tetragonal CsI₃ [I4/mmm] | LDA | density of states within about 0.2 eV of the Fermi energy 1.112 states/eV per atom
purple plague (AuAl₂) | r2SCAN | volume per atom 18.0 Å³/atom; vs measured: volume = 18.00 Å³/atom (diffraction)
trigonal NbZrSnS₆ [P3m1] | SCAN | density of states within about 0.2 eV of the Fermi energy 0.244 states/eV per atom
orthorhombic CoNiCuAl₃ [Amm2], +3% shear deformation between [100] and [001] | optB88-vdW | density of states within about 0.2 eV of the Fermi energy 0.420 states/eV per atom
TlInSe2 [I4/mcm] | r2SCAN | volume per atom 28.8 Å³/atom; vs measured: volume = 27.77 Å³/atom (diffraction)
rhombohedral ScY₂InO₆ [R3] | PBE | density 5.303 g/cm3 | mean nearest-neighbour distance 2.144 Å | lattice parameter a 5.640 Å | c 14.79 Å | average Y-site bond length (6 nearest neighbors) 2.300 Å
CaF2-type NiSi₂, under biaxial strain of -2.4% in the (110) plane, other dimensions fixed | PET-OMAD-S (machine-learned potential) | strain energy 17.74 meV per atom | average in-plane normal stress (+ tensile, − compressive) -9.455 GPa
Ag [Fm-3m], at 6 GPa | PW91 | density of states within about 0.2 eV of the Fermi energy 0.250 states/eV per atom | average band velocity magnitude at EF 14.72 10⁵ m/s